Calculated properties

Formula, Space group, Case, observed, Theory, Remark, Result
ordered Hg0.5Zn0.5Se, #156, -, -, DFT (PBEsol), without LO-TO splitting, highest Γ-point phonon frequency 209 1/cm
rhombohedral graphite (C), -, started as C2/m, volume 8.74 Å³/atom (diffraction), rev-vdW-DF2, -, average volume per atom 9 A^3/atom
Cs2AgScCl6, P4/mmm, +0.75% biaxial strain in the (001) plane, -, DFT (PBEsol), doubtful, cell length c 10.84 Å
lead mercury sulfide (PbHgS2), #160, -, -, DFT (PBE), -, harmonic average of the effective mass of holes over crystal directions 0.771 m₀
titanium aluminum nitride (Ti4AlN3), #194, -0.8% biaxial strain in the (0001) plane, -, DFT (PBEsol), -, lattice strain perpendicular to the (0001) planes 0.514 %
cubic perovskite CsSnBr3, -, -, -, r2SCAN meta-GGA, -, harmonic average of the effective mass of holes over crystal directions 0.064 m₀
ordered Sn1.5Ge0.5C, #156, -, -, DFT (PBE), -, average volume per atom 20 A^3/atom
NbSi3CGe3, #160, -, -, r2SCAN meta-GGA, -, density 4.605 g/cm³; average nearest-neighbor distance ⟨dNN⟩ 2.117 Å; lattice parameter along the a axis 7.112 Å; cell length c 10.05 Å; average Nb-site bond length (4 nearest neighbors) 2.429 Å